With MACE-MPA-0 (machine-learned potential), we obtain for CoPtF6 (R-3, no. 148) an average volume per atom of 13.7 A^3/atom. Measurements on it find a volume of 12.46 Å³/atom (diffraction).